Computed values

Q: What does DFT-HSE06 give for chalcopyrite silver gallium selenide?
A: The volume per atom is 25.1 Å3/atom.
Experimentally, it has a volume of 24.42 Å³/atom (diffraction).

Task: estimate the r2SCAN-L result for Ni2W (Cmcm, No. 63) (remark: doubtful: it includes the strain energy of another functional's geometry).
Answer: E_f -0.05 eV/atom

Task: estimate the r2SCAN+D3(BJ) result for MgSb2F12 (magnesium hexafluoroantimonate) (P-1, No. 2).
Answer: E_f -2.77 eV/atom

Q: What does DFT-PBEsol give for Ge3Mg4Sr (P4/mmm, No. 123)?
A: The E_f is -0.41 eV/atom.

Q: What does PET-MAD-S 1.6 (machine-learned potential) give for Hf2WAg (P4/mmm)?
A: The polycrystalline shear modulus in the Voigt-Reuss-Hill approximation is 54.92 GPa, the Young's modulus (Voigt–Reuss–Hill average) is 144.2 GPa, the elastic modulus C11 is 185.7 GPa, the elastic modulus C12 is 121.8 GPa, the elastic modulus C13 is 94.90 GPa and the elastic modulus C33 is 169.8 GPa.

Q: What does DFT-PBEsol give for BrISr (P4/nmm, No. 129)?
A: The calculated min. direct gap is 3.676 eV.
In experiments on BrISr (Pnma), the optical gap is 5.7 eV (78 K).

Q: What does DFT-HSE06 give for Gd2N (R-3m, No. 166) (remark: without LO-TO splitting)?
A: The top zone-centre optical mode is 364 cm-1.

Task: estimate the BEEF-vdW result for Sb2CrO2S3 (I4/mmm).
Answer: mean density of states in a window of roughly ±0.2 eV centred on E_F 0.619 states/eV per atom, spin polarization near E_F 31.31 % and maximum atom-resolved spin moment 2.950 Bohr magnetons

Task: estimate the DFT-HSE06 result for Cs2F6RbSb (Fm-3m, No. 225).
Answer: calculated energy gap 5.12 eV

Q: What does MACE-MPA-0 (machine-learned potential) give for MoNb (C2/m, No. 12)?
A: The volume per atom is 16.8 Å3/atom.

Task: estimate the DFT-PBEsol result for CaMg6Y (P-6m2, No. 187).
Answer: mean density of states in a window of roughly ±0.2 eV centred on E_F 0.785 states/eV per atom, polycrystalline shear modulus in the Voigt-Reuss-Hill approximation 14.40 GPa, Young's modulus (Voigt–Reuss–Hill average) 38.18 GPa, elastic modulus C11 52.76 GPa, elastic modulus C12 38.28 GPa and elastic modulus C13 16.77 GPa

Q: What does DFT-PBEsol give for YNbO4 (yttrium niobate) (P2/c, No. 13)?
A: The isotropic aggregate V_P is 6.700 km/s, the speed of sound (shear waves, polycrystal) is 3.514 km/s and the θ_D from the mean sound velocity is 510.9 K.

Q: What does DFT-PBEsol give for LuRbS2 (P6_3/mmc, No. 194)?
A: The static ε_r is 12.0.

Task: estimate the DFT-r2SCAN result for BiCa2O6Sc (R3, No. 146) ([0001]–[11-20] shear strain: +1.12%).
Answer: strain energy E_s 0.381 meV atom⁻¹ and tangential stress 0.823 GPa

Task: estimate the HSE06+BSE result for Ga2Si2O7 (C2/m).
Answer: BSE refractive index at 589 nm 1.811

Q: What does PET-OMat-S (machine-learned potential) give for GaN6Sc2Y3 (P3m1, No. 156)?
A: The frequency of the lowest Γ-point optical mode (negative values denote imaginary frequencies) is 51.96 cm-1.

Q: What does r2SCAN+SOC give for V5Pt (Cmmm)?
A: The mean density of states in a window of roughly ±0.2 eV centred on E_F is 0.650 states/eV per atom.

Q: What does DFT-PBEsol give for Ba2Cu3S5 (Cmmm, No. 65)?
A: The ρ_calc is 4.512 g/cm^3, the mean NN distance is 2.412 Å, the a is 4.582 Å, the cell parameter along the b axis is 23.40 Å, the c is 4.294 Å and the average first-shell bond length around the S site is 2.285 Å.

Task: estimate the DFT-PBEsol result for CaSe4Zn3 (Pm, No. 6).
Answer: frequency of the lowest Γ-point optical mode (negative values denote imaginary frequencies) 23.82 cm-1

Q: What does DFT-r2SCAN give for Al3GaLa (I4mm, No. 107)?
A: The ρλ along the c-axis is 10.45 10⁻¹⁶ Ω m².

Task: estimate the DFT-PBEsol result for BaSr3AsSbBr2 (Pm).
Answer: K_0 26 GPa

Q: What does DFT-r2SCAN give for H6IrKPb (F-43m, No. 216)?
A: The calculated energy gap is 2.48 eV.

Q: What does PET-OMat-S (machine-learned potential) give for CN (Pnnm, No. 58) ((010) biaxial strain, ε = -1.5%) (remark: without LO-TO splitting)?
A: The top zone-centre optical mode is 1345 cm-1.
Measurements on unstrained CN (Pbca) find a highest zone-centre phonon of 2340 cm⁻¹ (20 K, Raman spectroscopy).

Task: estimate the DFT-HSE06 result for Al2GaInSb4 (Cm, No. 8) (remark: without LO-TO splitting).
Answer: top zone-centre optical mode 317 cm-1

Q: What does PET-OMat-S (machine-learned potential) give for BeHg3SeTe3 (R3m) (remark: without LO-TO splitting)?
A: The top zone-centre optical mode is 449 cm-1.

Q: What does PET-OMat-S (machine-learned potential) give for V3W5 (Im-3m, No. 229) ((110) biaxial strain, ε = +1.5%)?
A: The strain energy E_s is 6.780 meV atom⁻¹ and the mean in-plane stress σ_∥ (positive = tensile) is 4.698 GPa.

Q: What does DFT-r2SCAN give for BaCuIn (P-6m2, No. 187) (remark: without LO-TO splitting)?
A: The top zone-centre optical mode is 138 cm-1.

Q: What does DFT-PBEsol give for AgAuCaSr (Amm2, No. 38) (remark: without LO-TO splitting)?
A: The top zone-centre optical mode is 157 cm-1.

Task: estimate the DFT (LDA) result for CCl6Ga4O (R3m, No. 160) (remark: doubtful: it includes the strain energy of another functional's geometry).
Answer: E_f -0.84 eV/atom

Q: What does DFT-PBEsol give for Ca4Si2Se7S (Pm)?
A: The harmonic average of the effective mass of holes over crystal directions is 0.888 m0, the polycrystalline shear modulus in the Voigt-Reuss-Hill approximation is 19.30 GPa, the Young's modulus (Voigt–Reuss–Hill average) is 49.55 GPa, the maximum zone-centre phonon frequency ω_max of the modelled cell is 473.6 cm-1, the E_mix (ref. Ca2SiS4 and Ca2SiSe4, both Ama2) is -6.77 meV atom⁻¹ and the Poisson's ratio (Voigt–Reuss–Hill average) is 0.284.

Q: What does DD-RSH-CAM give for Ga2S2Te (Cc)?
A: The calculated energy gap is 3.08 eV.

Q: What does DFT-HSE06 give for MgZn2In2Se6 (P1) (-1% biaxial strain in the (100) plane)?
A: The frequency of the lowest Γ-point optical mode (negative values denote imaginary frequencies) is 46.71 cm-1.